Calculations on AlCuCl$_{2}$Br$_{2}$ (space group Cm, monoclinic) with PBE+D3(BJ) yield an a of 12.04 Å, a cell length b of 3.578 Å, a c-axis lattice parameter of 6.550 Å, a density ρ of 3.828 g/cm^3, a mean nearest-neighbour distance of 2.402 Å and a β angle of the conventional unit cell of 98.96 degrees. Calculations on FeS (space group Pnma, orthorhombic) with r²SCAN (remark: doubtful: it includes the strain energy of another functional's geometry) yield a total energy with respect to the P63/mmc structure of 9.48 meV atom⁻¹. Calculations on cubic PbZrO3 (space group Pm-3m) with SevenNet-l3i5 (machine-learned potential) yield a V/N of 14.9 Å3/atom. In the lab, PbZrO3 (Pbam) shows a volume of 14.27 Å³/atom (100 K, diffraction). Calculations on CrHo$_{2}$As$_{2}$ (space group P3m1, trigonal) with GGA-PBE yield an enthalpy of formation of -0.87 eV/atom. With GGA-PBEsol, we obtain for ZrAl$_{2}$SrO$_{6}$ (space group P4/mmm, tetragonal) a single-crystal elastic constant C13 of 111.0 GPa, a single-crystal elastic constant C33 of 378.8 GPa, a single-crystal elastic constant C44 of 148.5 GPa, a Poisson's ratio (Voigt–Reuss–Hill average) of 0.219, a longitudinal sound speed in the polycrystalline material of 8.485 km s⁻¹ and a v$_{t}$ (polycrystal) of 5.088 km s⁻¹. Calculations on TaC (space group F$\bar{4}$3m, cubic) with LDA+SOC yield a V/N of 13.5 Å3/atom. Experimentally, TaC (Fm-3m) has a volume of 11.04 Å³/atom (diffraction). Calculations on Al$_{2}$Sc$_{3}$N$_{5}$ (space group R$\bar{3}$m, rhombohedral) (+1.6% biaxial strain in the (0001) plane) with PET-OMat-S+D3(BJ) (machine-learned potential) yield a V/N of 10.3 Å3/atom. Calculations on wurtzite HgTe with PET-OMAD-S (machine-learned potential) yield a V/N of 34.6 Å3/atom. Measurements on HgTe (F-43m) find a volume of 34.01 Å³/atom (diffraction). Calculations on CoCu$_{2}$SiO$_{4}$ (space group Pmn2$_{1}$, orthorhombic) with PBE+U yield a theoretical band gap on the k-point mesh, which may exceed the true gap (0 if below 0.1 eV) of 0.43 eV. With HSE, we obtain for ScGaAl2N4 (space group Pm) (+2.25% uniaxial strain along [010], other dimensions held) a theoretical energy band gap of 4.23 eV. Calculations on InAuS$_{3}$ (space group C2/c, monoclinic) with GGA-PBEsol yield a hole effective mass m$_{h}$* harmonically averaged over directions of 0.949 m_e. Calculations on a sheet of Ge2PBr (+2.4% biaxial strain in its plane) with r²SCAN yield an ionization potential of 5.68 eV.